Simulation summary

At the HSEsol level, Cu<sub>3</sub>AgCl<sub>4</sub> [I-42m, tetragonal] (+1.6% biaxial strain in the (001) plane) shows a lowest ω<sub>opt</sub>(Γ) (< 0 if imaginary) of 33.99 1/cm. According to r²SCAN, VRu<sub>2</sub>Si [P4/mmm, tetragonal] (remark: without LO-TO splitting) has a maximum zone-center phonon frequency (no LO-TO splitting) of 402 1/cm. According to PET-OMAD-S (machine-learned potential), AgAlSe2 [P-4m2] (-0.75% biaxial strain in the (001) plane) has an atomic volume of 24 A^3/atom. In experiments on unstrained AgAlSe2 (I-42d), the volume is 23.83 Å³/atom (diffraction). At the rigid-ion Morse (force field) level, MgZnO2 [P4/mmm] (+3% uniaxial strain along [110], other dimensions held) shows a strain energy per atom of 6.889 meV/atom and a longitudinal stress in uniaxial tension (+) or compression (−) of 7.354 GPa. At the r²SCAN-L level, double perovskite Ba<sub>2</sub>LuTaO<sub>6</sub> shows a calculated E<sub>g</sub>^dir of 3.724 eV. According to DFT-LDA, Pb<sub>3</sub>Sn<sub>3</sub>S<sub>4</sub>Se<sub>2</sub> [P3m1, trigonal] (-1% uniaxial strain along [0001]) has an atomic volume of 25 A^3/atom. At the PET-OMAD-S (machine-learned potential) level, ordered Al<sub>0.4</sub>Ga<sub>0.6</sub>N [Imm2, orthorhombic] (remark: without LO-TO splitting) shows a maximum zone-center phonon frequency (no LO-TO splitting) of 734 1/cm. At the HISS level, Ga<sub>3</sub>B<sub>4</sub>P<sub>7</sub> [I-4m2, tetragonal] shows an atomic volume of 15 A^3/atom. At the HSE level, Y<sub>2</sub>Co<sub>2</sub>In [Immm, orthorhombic] shows a net spin moment of 0.6 μB per atom. According to r²SCAN, Sr2MnO4 [I4/mmm] (+1.2% biaxial strain in the (100) plane) (remark: not the ground state; without LO-TO splitting) has a maximum zone-center phonon frequency (no LO-TO splitting) of 525 1/cm. At the r²SCAN+D3(BJ) level, LiAuF<sub>4</sub> [I4/mcm, tetragonal] shows a lowest ω<sub>opt</sub>(Γ) (< 0 if imaginary) of -71.78 1/cm, an average high-frequency dielectric constant of 2.755 and a directionally averaged long-wavelength refractive index of 1.660. At the MS-PBEl level, Li<sub>2</sub>BaAsP [I4mm, tetragonal] shows a formation energy of -0.9 eV/atom. At the GGA-PBEsol level, stannite Cu<sub>2</sub>ZnSiTe<sub>4</sub> shows a formation energy of -0.1 eV/atom. At the MACE-MPA-0 (machine-learned potential) level, Ca<sub>3</sub>Ti<sub>2</sub>O<sub>7</sub> [I4/mmm, tetragonal] shows an atomic volume of 12 A^3/atom. At the GGA-PBEsol level, SrPdO<sub>3</sub> [C2/m, monoclinic] (+2% biaxial strain in the (010) plane, other dimensions held) shows a strain energy per atom of 8.156 meV/atom and an average of the two in-plane principal stresses (tension taken as positive) of 4.688 GPa. At the HSE level, BaNi<sub>2</sub>P<sub>2</sub> [I4/mmm, tetragonal] (+3.6% biaxial strain in the (001) plane) shows an atomic volume of 19 A^3/atom. According to HSE06+D3, N<sub>3</sub>Cl [Cmc2<sub>1</sub>, orthorhombic] (at 4 GPa) has a first-shell Cl bond distance (max.) of 1.713 angstrom and a ΔV/V of -22.42 %. According to GGA-PBEsol, KRb2BP2 [I4/mmm] has a formation energy of -0.2 eV/atom. At the HSE03 level, TaZr<sub>3</sub>CN<sub>3</sub> [Pmm2, orthorhombic] (remark: doubtful: the k-mesh, or the interpolation on it, may be too coarse) shows a DOS near E<sub>F</sub> (about ±0.2 eV) of 0.263 states/eV per atom. At the r²SCAN level, CsRb<sub>2</sub>ReO<sub>4</sub> [I-4, tetragonal] (+2.4% biaxial strain in the (001) plane) shows a lowest ω<sub>opt</sub>(Γ) (< 0 if imaginary) of 58.88 1/cm, an average high-frequency dielectric constant of 3.033, a directionally averaged long-wavelength refractive index of 1.742 and a linear birefringence (e-ray index minus o-ray index) of -0.055. At the LDA (VWN) level, RhIn2 [I4/mcm] (remark: doubtful) shows a DOS near E<sub>F</sub> (about ±0.2 eV) of 0.530 states/eV per atom. According to GGA-PBEsol, Sc<sub>2</sub>MoB<sub>6</sub> [P6/mmm, hexagonal] (remark: without LO-TO splitting) has a maximum zone-center phonon frequency (no LO-TO splitting) of 867 1/cm. At the r²SCAN level, hexagonal FeGe (-2.4% uniaxial strain along [1-100]) (remark: without LO-TO splitting) shows a maximum zone-center phonon frequency (no LO-TO splitting) of 320 1/cm. Experiment gives unstrained FeGe (cubic B20, P213) a highest zone-centre phonon of 290 cm⁻¹ (single crystal, far-infrared reflectivity). At the SG4 level, Zr<sub>3</sub>O [R-3c, rhombohedral] (on the lattice of Zr3N) shows a calculated band gap of 0.0 eV. According to GGA-PBEsol, zinc-blende MgTe (+0.8% biaxial strain in the (001) plane) has a lowest ω<sub>opt</sub>(Γ) (< 0 if imaginary) of 236.3 1/cm, an average high-frequency dielectric constant of 5.649, a directionally averaged long-wavelength refractive index of 2.377 and a linear birefringence (e-ray index minus o-ray index) of -0.007. According to DFT-LDA, CaZrSn<sub>2</sub>O<sub>7</sub> [C2, monoclinic] has a calculated band gap of 2.7 eV. At the evGW0@r²SCAN level, SrO [P4<sub>2</sub>/mnm, tetragonal] shows a calculated band gap of 3.9 eV. In the lab, SrO (Fm-3m) shows a band gap of 5.7 eV. At the r²SCAN level, In<sub>5</sub>N<sub>4</sub>P [R3m, rhombohedral] (-0.75% uniaxial strain along [0001]) shows a DOS near E<sub>F</sub> (about ±0.2 eV) of 0.065 states/eV per atom, a strain energy per atom of 0.573 meV/atom and a longitudinal stress in uniaxial tension (+) or compression (−) of -1.337 GPa. At the r²SCAN level, BaAuGe<sub>3</sub> [I4mm, tetragonal] shows an ab-plane electron-phonon resistivity at 300 K of 15.12 micro-ohm cm, a c-axis ρ<sub>e</sub>-ph at 300 K of 77.08 micro-ohm cm, an electron-phonon mass enhancement parameter λ of 0.405 and an electron mean free path at 300 K of 10.09 nm. At the HSE06+BSE level, Sr<sub>2</sub>Ag<sub>2</sub>AsPO<sub>8</sub> [Amm2, orthorhombic] (-1% uniaxial strain along [010]) shows a ground-state direct-exciton binding energy of 0.872 eV and a refractive index at λ = 589 nm from the Bethe–Salpeter equation of 1.867. According to HISS, InYScAl [F-43m, cubic] has a bulk modulus of 69 GPa. At the SG4 level, La<sub>3</sub>O<sub>4</sub>I [P4/mmm, tetragonal] shows a lowest ω<sub>opt</sub>(Γ) (< 0 if imaginary) of 43.07 1/cm, an average high-frequency dielectric constant of 4.867, a directionally averaged long-wavelength refractive index of 2.206 and a linear birefringence (e-ray index minus o-ray index) of -0.164.